compound  space group  system  theory  remark  result  experiment
CdI2-type SnSe₂  -  freestanding sheet, 1 layer  PBE+D3(BJ)  -  energy of cleavage 0.36 J m⁻²  -
FeB-type YNi  #62  -  PBE  -  V/N 20.3 Å3/atom  volume 20.34 Å³/atom (diffraction)
hexagonal PtSn  -  (101̄0) slab, 14.3 Å film  r2SCAN  -  DOS near EF (about ±0.2 eV) 0.412 states/eV per atom  -
Mg₂HgZn₂Te₅  #160  (112̄0) slab, 6.8 Å film  PBE  -  calculated minimum direct energy gap 1.581 eV  -
ordered ThAs₀.₅P₀.₅  #123  -  PET-MAD-S 1.6 (machine-learned potential)  -  V/N 23.3 Å3/atom  -
ordered GeS₀.₅Se₀.₅  #26  freestanding sheet, 2 layers  LDA  doubtful  electron affinity (EA) 3.94 eV  -
GeSb₂Se₂Te₂  #160  -  rev-vdW-DF2  -  V/N 28.4 Å3/atom  -
Si-XII  -  under -1% of biaxial strain in the (0001) plane  PBEsol  -  lattice parameter a 9.275 Å; cell parameter along the c axis 5.641 Å  -
Na₂Se₃  #36  -  r2SCAN+rVV10  doubtful  directional harmonic mean hole mass ⟨1/mh*⟩⁻¹ 0.897 m_e  -
CsTeSeO₆  #74  V_Cs⁰, 36-atom cell, from the pure elements  PBEsol  doubtful: it includes the strain energy of another functional's geometry  E_form 5.02 eV  -
Ta₂NbSnTe₄Se₄  -  freestanding sheet  PBE  -  calculated energy gap 0.00 eV  -
Ga2AlInO6  Cm  -  SevenNet-l3i5 (machine-learned potential)  -  formation enthalpy -2.04 eV per atom  -
NbW₂Si₆  #12  (001) slab, 13.5 Å film  PBE  -  mean NN distance 2.566 Å; film thickness measured between the outermost atomic centers 12.71 Å; shortest nearest-neighbor distance 2.463 Å  -
ordered PbTe₀.₇₅S₀.₂₅  #221  -  r2SCAN  -  mass per unit volume 7.805 g/cm3; mean NN distance 3.210 Å; lattice parameter a 6.420 Å; mean Te–neighbor distance (6 nearest neighbors) 3.210 Å; mean S–neighbor distance (6 nearest neighbors) 3.210 Å  -
SnSi5  P31m  neutral Si-on-Sn antisite, 36-atom cell, Si-rich  PW91  doubtful: it includes the strain energy of another functional's geometry  E_form 0.25 eV  -
K₂SbNbO₆  #225  -  PBE  -  static dielectric constant κ 25.9  -
TiAl₂  #65  V_Ti⁰, 36-atom cell  BLYP  -  DOS near EF (about ±0.4 eV) 0.504 states/eV per atom  -
ZrTiN2  P4/mmm  neutral Zr-on-Ti antisite, 32-atom cell, from the pure elements  SevenNet-l3i5 (machine-learned potential)  -  E_form -0.02 eV  -
In₂AlGaAs₃Sb  #6  As_In⁰ (next to 2 As and 2 Sb), 32-atom cell  RPBE  -  calculated gap between the highest occupied and lowest unoccupied levels 0.000 eV  -
HInO₂  #31  Zn_In, 1 in 8  revPBE  -  cell spin magnetic moment 1 μ_B; largest on-site spin moment 0.108 μ_B  -
CoAl₇  #10  (110) slab, 9.6 Å film  PBEsol  -  E_vac − EF 4.15 eV  -
Li2AuGa  F-43m  (110) surface, 10.9 Å film  SevenNet-0 (machine-learned potential)  -  surface energy per unit area 0.55 J m⁻²  -
YScIn2Al8N12  Cm  -  PET-OMat-S (machine-learned potential)  -  bulk modulus K 165 GPa  -
Pb2NiWO6  Fm-3m  -  PBEsol  -  largest on-site spin moment 1.587 μ_B  -